Calculated properties

formula; space group; case; theory; result; measured
AuMgEr; P-62m, No. 189; (21-31) surface plane; DFT-r2SCAN; γ_surf 1.19 J/m^2; -
Bi4PbS7; Cm, No. 8; neutral sulfur vacancy (V_S), sulfur-rich environment; r2SCAN+rVV10; formation energy E_f 1.77 eV; -
Al2Sc3B2; Cmmm, No. 65; -; r2SCAN, with faces that a learned potential relaxed and DFT didn't; energy of formation of a 5 nm nanocrystal based on surface slabs optimised with an ML potential instead of DFT -0.402 eV atom⁻¹; -
Ta2YN4; Pnma, No. 62; -; DFT-r2SCAN; "G 142 GPa; modulus of elasticity in tension 356 GPa"; -
corundum-type Ta2Mg4O9; -; ion: Mn2+; a hybrid's calculation of manganese's light (HSE06 ΔSCF on r2SCAN+U's structure, scaled to measurement); E_em(Mn²⁺) 1.645 eV; -
β-gallium selenide; P6_3/mmc, No. 194; -; optB88-vdW; volume per atom 25.5 Å³/atom; volume 24.24 Å³/atom (diffraction)
cubic lead titanate; -; -; DFT-r2SCAN; "density 8.26 g cm⁻³; energy relative to competing phases 30 meV/atom; atomisation energy per atom 5.72 eV atom⁻¹"; PbTiO3 (P4mm): density 7.9 g/cm³ (single crystal)
SnZrTe4; Cmc2_1, No. 36; (021) surface plane; r2SCAN+rVV10; γ_surf 0.27 J/m^2; -
calcium metaantimonate; P4_2/mnm, No. 136; -; r2SCAN+rVV10; "density 5.68 g cm⁻³; energy relative to competing phases 96 meV/atom; atomisation energy per atom 4.80 eV atom⁻¹"; -
CsKCl2O8; P2_1/m, No. 11; (210) surface plane; DFT-r2SCAN; γ_surf 0.12 J/m^2; -
Fe3TiO8; Immm; -; DFT-r2SCAN; "maximum atomic magnetic moment μ_max 3.10 μ_B; magnetic polarization J 0.00 T; ferromagnetic stabilization energy relative to the lowest competing magnetic order -121 meV per magnetic atom"; -
Pt4Ta; I4/m, No. 87; (301) surface plane; DFT-r2SCAN; γ_surf 2.05 J/m^2; -